Task: estimate the PBE result for HfMoCN (P3m1).
Answer: lattice constant a 3.000 Å, lattice constant c 5.780 Å, density 11.08 g/cm³ and mean distance to the nearest neighbour 2.218 Å

Q: What does PBE give for CuAu-I Al0.5Ga0.5As (remark: doubtful)?
A: The static dielectric constant is 14.2.

Task: estimate the SevenNet-0 (machine-learned potential) result for MnGeN2 (P3m1) (remark: not the ground state; without LO-TO splitting).
Answer: highest zone-center phonon frequency 551 cm-1

Q: What does LDA give for PdTe (R-3m, No. 166)?
A: The density of states within about 0.2 eV of the Fermi level is 0.534 states/eV per atom and the mean Fermi velocity is 7.379 10⁵ m/s.

Q: What does PBE give for Ti3NbO8 (C2/m, No. 12) (-1.2% axial strain in the [100] direction)?
A: The largest spin moment on one atom is 0.105 μB, the energy relative to the unstrained cell is 0.680 meV/atom and the uniaxial stress, positive in tension is -1.599 GPa.

Task: estimate the PBEsol result for TiO2 (Pnma) (-4.5% biaxial strain in the (001) plane).
Answer: lattice constant a 5.663 Å, lattice constant b 3.560 Å, lattice constant c 9.459 Å, density 2.782 g/cm³, mean distance to the nearest neighbour 1.808 Å and shortest distance from Ti to its first shell of neighbours 1.758 Å
In experiments on unstrained TiO2 (rutile, P42/mnm), the density is 4260 kg/m³, or 4.26 g/cm³ (298 K).

Q: What does MACE-MPA-0 (machine-learned potential) give for FeLu2CaO6 (R-3, No. 148) (remark: without LO-TO splitting)?
A: The highest zone-center phonon frequency is 530 cm-1.

Q: What does r2SCAN give for Hf2LaNaO6 (I-42m, No. 121)?
A: The hole mass (harmonic mean over directions) is 1.197 m_e.

Q: What does HSE06 give for ordered WS1.5Te0.5 (P3m1, No. 156)?
A: The calculated band gap is 0.83 eV.

Task: estimate the PBEsol result for wurtzite InP (P6_3mc, No. 186).
Answer: density 4.770 g/cm³, mean distance to the nearest neighbour 2.543 Å, lattice constant a 4.149 Å, lattice constant c 6.809 Å and mean distance from the P site to its 4 nearest neighbours 2.545 Å
Experiment gives InP (F-43m) a density of 4.787 g/cm³ (300 K). Experiment gives InP (P63mc) a = 4.142, c = 6.801 Å (nanostructure, X-ray diffraction).

Task: estimate the PBEsol result for ordered Sn0.25Si0.75O2 (C2/m, No. 12) ((010) plane strained biaxially by -1%).
Answer: energy relative to the unstrained cell 2.845 meV/atom and mean in-plane stress, positive in tension -4.770 GPa

Task: estimate the HSE06@PBE result for perovskite SnCdO3 (+1.5% axial strain in the [010] direction).
Answer: calculated band gap 2.43 eV
Experimentally, unstrained SnCdO3 (Pnma) has a band gap of 3.0 eV (powder).

Q: What does PBE+D3(BJ) give for ordered Mo0.5W0.5SSe (P-6m2, No. 187)?
A: The mean electron effective mass is 0.50 m_e.

Task: estimate the MACE-MPA-0 (machine-learned potential) result for Ni6BSn2 (P-62m, No. 189).
Answer: shear modulus (Hill average) 38.37 GPa, Young's modulus (Hill average) 105.8 GPa, elastic constant C11 192.5 GPa, elastic constant C12 141.8 GPa, elastic constant C13 120.8 GPa and elastic constant C33 166.7 GPa

Q: What does PBEsol give for AgNa3O (Pm-3m, No. 221)?
A: The bulk modulus is 31 GPa.

Q: What does RPBE give for rock-salt PbTe?
A: The calculated smallest direct gap is 0.914 eV.
Experiment gives it a smallest direct gap of 0.32 eV (rocksalt, 300 K, direct).

Q: What does PBE+D3(BJ) give for As4O3S3 (C2, No. 5) (remark: without LO-TO splitting)?
A: The highest zone-center phonon frequency is 671 cm-1.

Q: What does PBE give for Sc2Al5BN8 (P3m1)?
A: The hole mass (harmonic mean over directions) is 1.741 m_e.

Task: estimate the r2SCAN result for MgSO4 (Cmcm, No. 63) ((001) plane strained biaxially by -1.5%, remaining dimensions unchanged).
Answer: mean distance to the nearest neighbour 1.553 Å, shortest distance from Mg to its first shell of neighbours 1.992 Å and longest distance from Mg to its first shell of neighbours 2.107 Å

Task: estimate the PBEsol result for Hg2GaK (F-43m, No. 216).
Answer: density of states within about 0.2 eV of the Fermi level 0.423 states/eV per atom, mean Fermi velocity 8.749 10⁵ m/s, elastic constant C11 31.37 GPa, elastic constant C12 26.40 GPa and elastic constant C44 -4.86 GPa

Task: estimate the PBEsol result for ordered Hf0.5Zr0.5SnO4 (Pm, No. 6) (in the HfZrTi2O8 lattice).
Answer: mean electron effective mass 0.62 m_e

Q: What does PBE give for ScBa2Ag3O7 (Pmmm) (at 8 GPa)?
A: The volume is 14.4 Å³/atom.

Q: What does HSE06 give for Al3NP2 (I-4m2, No. 119)?
A: The calculated smallest direct gap is 1.603 eV.

Task: estimate the GFN1-xTB (tight binding) result for Si3C2Ge (P3m1).
Answer: volume 15.3 Å³/atom